Formula & Space group & System & Functional & Mean atomic volume [A^3/atom] & measured \\
\hline
orthorhombic ZrNiSi$_2$ & #31 & - & PBEsol & 14.1 & - \\
tetragonal HfS$_2$ & #137 & - & PET-OMat-S (machine-learned potential) & 20.6 & - \\
cubic Fe$_3$Bi$_4$O$_6$F$_6$ & #217 & - & PBE+U & 16.2 & - \\
orthorhombic Zn$_4$Se$_3$Te & #25 & - & PET-MAD-S 1.6 (machine-learned potential) & 24.1 & - \\
B2AlAsSb2 & P3m1 & - & LDA & 19.4 & - \\
tetragonal Fe$_2$PtPd & #123 & biaxial ε$_∥$ = -1%, (100) plane & MACE-MPA-0 (machine-learned potential) & 13.9 & - \\
orthorhombic TaW$_2$MoSe$_8$ & #25 & biaxial ε$_∥$ = +2%, (010) plane & PBE+D3(BJ) & 20.8 & - \\
monoclinic As$_4$OSe$_4$Te & #8 & - & MACE-MPA-0+D3(BJ) (machine-learned potential) & 23.4 & - \\
cubic AgCu$_2$Ge & #216 & at p = 6 GPa & LDA & 13.0 & - \\
rock-salt BaSe & Fm-3m & +0.8% biaxial strain in the (001) plane & MACE-MPA-0 (machine-learned potential) & 37.5 & unstrained BaSe (Fm-3m): volume 35.94 Å³/atom (diffraction) \\
monoclinic Sc$_4$InN$_5$ & #12 & -1% [010] uniaxial strain & PET-MAD-S 1.6 (machine-learned potential) & 11.5 & - \\
tetragonal Mg$_2$SnSiN$_4$ & #82 & +0.75% [100] uniaxial strain & PBE & 12.7 & - \\
trigonal Na$_2$PdC$_2$ & #164 & at p = 5 GPa & PBEsol & 15.9 & - \\
cubic ZrCu & #221 & - & PET-OMat-S (machine-learned potential) & 17.4 & - \\
orthorhombic MnFeNi$_6$ & #65 & biaxial ε$_∥$ = -1.5%, (001) plane & PBEsol & 10.6 & - \\
trigonal SnMoS$_2$Se$_2$ & #156 & - & rev-vdW-DF2 & 21.8 & - \\
rhombohedral MgZnTe$_2$ & #160 & - & AM05 & 31.5 & - \\
tetragonal ZrO$_2$ & #137 & biaxial ε$_∥$ = -2%, (001) plane & PBE & 11.2 & unstrained ZrO2 (P42/nmc): volume 11.16 Å³/atom (diffraction) \\
B1 HfN & - & - & revTPSS & 11.5 & volume 11.53 Å³/atom (diffraction) \\
ZrSiC2 & R3m & +0.75% uniaxial strain along [0001] & LDA & 12.9 & - \\
hexagonal BN & #187 & biaxial ε$_∥$ = -1.6%, (0001) plane & rev-vdW-DF2 & 8.6 & unstrained BN (F-43m): volume 5.91 Å³/atom (diffraction) \\
CuAu-ordered Ga$_2$PAs & #115 & - & PBE+D3(BJ) & 21.6 & - \\
HgGa5 & P-6m2 & - & PBEsol & 18.9 & - \\
KSn2Cl5 & I4/mcm & - & PBE & 29.7 & - \\